Calculated properties

Measurements on VN (Fm-3m) find a volume of 8.77 Å³/atom (diffraction).
Task: estimate the r²SCAN result for VN (space group I4₁md, tetragonal).
Answer: volume 8 Å³/atom

Task: estimate the r²SCAN result for In₃GaB₂As₆ (space group P3m1, trigonal).
Answer: volume 22 Å³/atom

Q: What does mBEEF give for Mg₂Hf₂Ti (space group I4/mmm, tetragonal)?
A: The volume is 21 Å³/atom.

Q: What does r²SCAN give for Fr2AgAsCl6 (space group Fm-3m) (-2.4% biaxial strain in the (001) plane)?
A: The volume is 28 Å³/atom.

Measurements on SrCuSeF (P4/nmm) find a volume of 18.25 Å³/atom (diffraction).
Q: What does r²SCAN give for SrCuSeF (space group P4/nmm)?
A: The volume is 18 Å³/atom.

Task: estimate the HSEsol result for In₃Al₃P₅Bi (space group Cm, monoclinic).
Answer: volume 24 Å³/atom

Task: estimate the LDA result for ZrSn₂Se₄Te₂ (space group P3m1, trigonal) ((0001) in-plane biaxial strain of +1.5%).
Answer: volume 27 Å³/atom

Q: What does LDA give for SnCo₃Ge₂ (space group P6/mmm, hexagonal)?
A: The volume is 14 Å³/atom.